First-principles data

compound, symmetry, system, theory, remark, heat of formation [eV/atom], experimental value
O8 Sr3 V2, C2, -, DFT (LDA), doubtful: it includes the strain energy of another functional's geometry, -3.41, -
N4 Sc2 Sn3, P-3m1, -, DFT (LDA), -, -0.84, -
Co4 Lu1 Nb1, F-43m, -, TM, -, -0.13, -
WReS4, P-3m1, -, PET-OMat-S (machine-learned potential), doubtful: it includes the strain energy of another functional's geometry, -0.54, -
Pb3CdS2Se2, R-3m, -, DFT-PBEsol, -, -0.52, -
Hf4MgGaN2, P-6m2, -, WC, doubtful: it includes the strain energy of another functional's geometry, -1.20, -
C9 Se1 Sr9 Te2, P-62m, -, SCAN+rVV10, doubtful: it includes the strain energy of another functional's geometry, -0.65, -
Cu1 H6 Pb1 Ti1, F-43m, -, AM05, doubtful: it includes the strain energy of another functional's geometry, 0.28, -
H4 Mg1 Rb2, I4/mmm, -, DFT-HSE06, doubtful: it includes the strain energy of another functional's geometry, -0.26, -
Sn3 Y5, P6_3/mcm, -, SevenNet-0 (machine-learned potential), -, -0.78, formation enthalpy -582.4 kJ/mol (calorimetry)
Au2 Ga1 Ru1 Sc4, R-3m, -, MACE-MPA-0 (machine-learned potential), -, -0.68, -
Bi2 Ca1 O6 Sn1, P-6m2, -, SevenNet-l3i5 (machine-learned potential), -, -1.55, -
Hg3 Pb2 S1 Se4, R3m, -, BEEF-vdW, -, -0.27, -
Ba1 Mo1 O6 P1, P-31c, -, DFT-PBEsol, -, -2.36, -
Mg2YBiO6, R3, -, rSCAN, -, -2.56, -
Cu1 Hf2 Ir3 Si4, P-4m2, -, PET-OMat-S (machine-learned potential), -, -0.73, -
Fe6 Ni2 Pd1 Pt1, P4mm, -, TM, doubtful: it includes the strain energy of another functional's geometry, -0.03, -
Mn3As, Cmcm, -, MACE-MPA-0 (machine-learned potential), not the ground state, -0.18, -
SnSbAs2, R3m, -, r2SCAN+rVV10, -, 0.06, -
Ga2Al3Sb5, Cm, -, PET-OMAD-S (machine-learned potential), -, -0.12, -
K1 Li4 Rb3 Te4, P-1, -, DFT-PBEsol, -, -1.06, -
YAg2Sb, P63/mmc, -, MS0, -, -0.54, -
Ag2 O6 Sn1 W1, R3, -, DFT-r2SCAN, -, -1.48, -
Ag2 Cu1 Ni5 Ru4, Cm, "Cm ordering, 22% unlike pairs", DFT-HSE06, doubtful: it includes the strain energy of another functional's geometry, 0.30, -
Ca5 Cd4 Pd1, P4/mmm, -, PET-OMAD-S (machine-learned potential), -, -0.42, -
Ba1 O3 Sb1, C2/m, -, DFT-HSE06, -, -2.07, -
Co4 Ir1 Pt2, R3m, -, DFT-r2SCAN, doubtful: it includes the strain energy of another functional's geometry, 0.03, -
Ag1 Cd1 Sr2, P2_1/m, -, DFT-HSE06, -, -0.27, -
S2 Se3 Te3 W4, Pm, -, DFT (LDA), -, -0.44, -
Ti2SSe3, P-1, -, vdW-DF2, doubtful: it includes the strain energy of another functional's geometry, -1.25, -
Al3 Cu1 Nb2, R-3m, -, N12, -, -0.42, -
Al4 As3 Ga1 Sb2, I-4m2, -, WC, doubtful: it includes the strain energy of another functional's geometry, -0.30, -